DFT results

GGA-PBEsol run on phenacite-type germanium nitride, +0.5% (0001) biaxial strain finished: unit cell dimension a = 8.134 Å, c-axis lattice parameter = 3.091 Å, ρ = 5.137 g/cm3, ⟨dNN⟩ = 1.850 Å, min. N–1NN distance = 1.850 Å, first-shell N bond distance (max.) = 1.865 Å; vs experimental value: unstrained Ge3N4 (phase not stated): density = 5.2 g/cm³; unstrained Ge3N4 (β, P63/m): a = 8.038, c = 3.074 Å
GGA-PBEsol run on ZrPt3Si3Ge (Pm, no. 6), at 4 GPa finished: unit cell dimension a = 5.599 Å, b = 3.811 Å, c-axis lattice parameter = 5.869 Å, ρ = 11.26 g/cm3, ⟨dNN⟩ = 2.471 Å, min. Ge–1NN distance = 2.451 Å
GGA-PBEsol run on WTiO4 (tungsten titanium oxide) (Cmmm, no. 65) finished: unit cell dimension a = 6.631 Å, b = 6.859 Å, c-axis lattice parameter = 2.840 Å, ρ = 7.602 g/cm3, ⟨dNN⟩ = 1.971 Å
GGA-PBE run on HfWSbP (Imm2, no. 44), +1.2% (001) biaxial strain finished: unit cell dimension a = 3.465 Å, b = 3.697 Å, c-axis lattice parameter = 11.93 Å, ρ = 11.19 g/cm3, ⟨dNN⟩ = 2.599 Å, min. Sb–1NN distance = 2.781 Å
PBE+U run on EuPt4B (europium platinum boride) (P6/mmm, no. 191) finished: unit cell dimension a = 5.566 Å, c-axis lattice parameter = 7.580 Å; vs experimental value: a = 5.617, c = 7.44 Å (293 K, diffraction)
GGA-PBE run on chalcopyrite silver aluminum selenide, +3% (110) biaxial strain finished: unit cell dimension a = 6.045 Å, c-axis lattice parameter = 11.46 Å, ρ = 4.652 g/cm3, ⟨dNN⟩ = 2.501 Å, min. Al–1NN distance = 2.440 Å, first-shell Al bond distance (max.) = 2.459 Å; vs experimental value: unstrained AgAlSe2 (chalcopyrite, I-42d): a = 5.968, c = 10.77 Å (298 K), density = 5.07 g/cm³ (X-ray)
GGA-PBE run on HfVO4 (I-4m2), -1% biaxial strain in the (001) plane finished: unit cell dimension a = 3.836 Å, c-axis lattice parameter = 10.21 Å, ρ = 6.491 g/cm3, ⟨dNN⟩ = 1.965 Å, min. O–1NN distance = 1.952 Å, first-shell O bond distance (max.) = 2.187 Å
GGA-PBEsol run on zinc metastannate (R32, no. 155) finished: unit cell dimension a = 5.278 Å, c-axis lattice parameter = 14.22 Å, ρ = 6.740 g/cm3, ⟨dNN⟩ = 2.033 Å, min. O–1NN distance = 2.024 Å, first-shell O bond distance (max.) = 2.272 Å